formula  symmetry  system  functional  remark  atomic volume [Å³/atom]  expt.
C4N5S3  P-1  +1% biaxial strain in the (100) plane  r2SCAN+D3(BJ)  -  14  unstrained C4N5S3 (P-1): volume 14.26 Å³/atom (293 K, diffraction)
LuPd4  I4/m  -  DFT-r2SCAN  -  16  -
Zn2SbMn3O8  R-3m  -  DFT-PBEsol  not the ground state  11  -
ZrTiNi2Au2Al2  P3m1  -  DFT-PBEsol  -  16  -
Ge7C  P-43m  -1.6% biaxial strain in the (111) plane  GFN1-xTB (tight binding)  -  21  -
BaCaZnSe3  P1  P1 ordered phase, 61% dissimilar pairs  MACE-MPA-0 (machine-learned potential)  -  29  -
La2S2Se  R-3m  -  optB88-vdW  -  31  -
Ag2I4BrCl  Pm  -  BEEF-vdW  -  40  -
C26H12Cl4GaSe14  P21/m  -  rVV10  -  17  -
Cd3HgS2Te2  Pmm2  -  PET-MAD-S 1.6 (machine-learned potential)  -  30  -
ZrSnSe4  P2/m  -  vdW-DF-C09  -  26  -
FePdAs  P4/nmm  -  PET-OMat-S (machine-learned potential)  -  14  -